Calculated properties

vdW-DF-cx run on dicalcium cuprate (Ca₂CuO₃) (space group Immm) finished: longitudinal elastic wave velocity = 7.02 km s⁻¹, transverse speed of sound = 3.99 km s⁻¹, Debye temp. = 562 K [experiment: Debye temperature = 521 K (single crystal, calorimetric, heat capacity)]
HSEsol run on AgZr₂ (space group I4/mmm) finished: ΔE_f = -0.12 eV/atom
r2SCANh run on Cu2ZnSiS4 (space group Pmn21) finished: ΔE_f = -0.73 eV/atom
vdW-DF2 run on LaRu4Sb12 (space group Im-3) finished: lattice parameter along the a axis = 9.733 angstrom [experiment: a = 9.278 Å (filled skutterudite, high-pressure synthesis)]
revPBE+D3 run on σ-AlTa₂ finished: lattice parameter along the a axis = 9.801 angstrom, cell parameter along the c axis = 5.145 angstrom [experiment: a = 9.828, c = 5.232 Å (Nb2Al type)]
DFT (PBEsol) run on Ti₂Na₂As₂O (space group I4/mmm) finished: volume per atom = 17.6 Å³/atom
RPBE run on Bi₄O₉B₂ (space group P2₁/c) (remark: it relaxed far from the starting structure) finished: ΔE_f = -1.50 eV/atom
r2SCAN0 run on BiSbTeSe2 (space group R3m) finished: lattice parameter along the a axis = 4.169 angstrom, cell parameter along the c axis = 30.523 angstrom [experiment: a = 4.16, c = 29.41 Å (powder XRD of crushed crystals)]
BLYP run on L12 PdCu3 (space group Pm-3m) finished: volume per atom = 13.7 Å³/atom [experiment: volume = 12.56 Å³/atom (diffraction)]
r2SCAN+rVV10 run on chalcopyrite zinc tin arsenide (space group I4̄2d) finished: theoretical bandgap energy = 0.37 eV [experiment: band gap = 0.7 eV (polycrystal, thermal gap from Arrhenius slope of high-temperature conductivity)]
HSEsol run on Ba2InSbSe5 (space group Cmc21) finished: theoretical bandgap energy = 1.43 eV [experiment: band gap = 1.92 eV (powder)]
BEEF-vdW run on Be₄Si₂O₉H₂ (space group Cmc2₁) finished: ΔE_f = -2.46 eV/atom
DFT (PBE) run on green phase CuTm₂BaO₅ (remark: in its own antiferromagnetic order; 4f moments left out) finished: magnetic moment = 0.00 μB/atom
optB86b-vdW run on titanite (calcium titanium silicate) (space group C2/c) finished: ΔE_f = -3.23 eV/atom [experiment: CaTiSiO5 (titanite, P21/c): formation enthalpy = -2603 kJ/mol (298 K)]
rev-vdW-DF2 run on rock-salt TiN (space group Fm-3m) finished: lattice parameter along the a axis = 4.227 angstrom [experiment: a = 4.242 Å (fcc rocksalt, ceramic, X-ray diffraction)]
r2SCANh run on gadolinium gallium garnet (Gd₃Ga₅O₁₂), single point on the r2SCAN geometry finished: theoretical min. direct gap = 4.95 eV [experiment: band gap = 5.7 eV (garnet, 298 K)]
PBEsol, harmonic, on the crystal relaxed again in that run on magnesium ferrite (MgFe₂O₄) (space group Imma) (remark: without LO-TO splitting) finished: highest Γ-point phonon frequency = 626 cm⁻¹
vdW-DF-cx run on Na2In2SiS6 (space group Cc) finished: volume per atom = 24.8 Å³/atom [experiment: volume = 24.43 Å³/atom (293 K, diffraction)]
DFT (PBEsol) run on BiCu₃O₈Se₂Cl (space group Pmmn) (remark: in its own antiferromagnetic order) finished: magnetic moment = 0.00 μB/atom
vdW-DF-cx run on rock-salt EuTe (space group Fm-3m) (remark: the same as without the splitting, since it is a metal in vdW-DF-cx) finished: highest vibrational frequency at Γ including longitudinal-transverse optical splitting = 123 cm⁻¹ [experiment: EuTe (phase not stated): zone-centre LO phonon = 145 cm⁻¹ (1.8 K, resonant Raman scattering)]
G0W0@HSE06 run on rock-salt PbSe (space group Fm-3m), on the r2SCAN+rVV10 structure finished: theoretical bandgap energy = 0.91 eV [experiment: band gap = 0.27 eV (halite)]
DD-r2SCANH run on half-Heusler NiYSb, single point on the r2SCAN geometry finished: theoretical min. direct gap = 1.49 eV
DFT (PBEsol) run on karrooite (magnesium dititanate) finished: stiffness matrix element C33 = 257 GPa, stiffness matrix element C44 = 78.8 GPa, stiffness matrix element C66 = 51.1 GPa
DFT-LDA run on Mn₂BaSb₂ (space group I4/mmm) finished: lattice parameter along the a axis = 4.215 angstrom, cell parameter along the c axis = 13.457 angstrom [experiment: a = 4.397, c = 14.33 Å (tetragonal ThCr2Si2-type, single crystal, 300 K, single-crystal XRD)]
HSEsol run on ilmenite NaBiO3 (space group R-3) finished: theoretical bandgap energy = 2.87 eV [experiment: band gap = 2.6 eV]
MS2 run on B2 IrY (space group Pm3̄m) finished: spin moment at the Ir site = 0.00 μB
r2SCAN+rVV10 run on In₂Zn₂S₅ (space group R3m) finished: volume per atom = 21.8 Å³/atom [experiment: volume = 22.00 Å³/atom (diffraction)]
AM05 run on corundum-type titanium(III) oxide (space group R3̄c) finished: spin moment at the Ti site = 0.00 μB
an optimally tuned hybrid run on hydrogen trititanate (Ti₃O₅(OH)₂) (space group C2/m), r2SCAN+rVV10 optimized structure finished: theoretical min. direct gap = 5.74 eV [experiment: Ti3O5(OH)2 (layered trititanate, C2/m): band gap = 3.65 eV (nanostructure, UV-vis diffuse reflectance)]
r2SCAN+D3 run on ZnEuGeS₄ (space group Fddd) finished: ΔE_f = -1.14 eV/atom
vdW-DF3-opt2 run on LaCsP₄O₁₂ (space group P2₁) finished: theoretical bandgap energy = 5.08 eV
revTPSS run on AlTiNi₂ (space group Fm3̄m) finished: magnetic moment = 0.00 μB/atom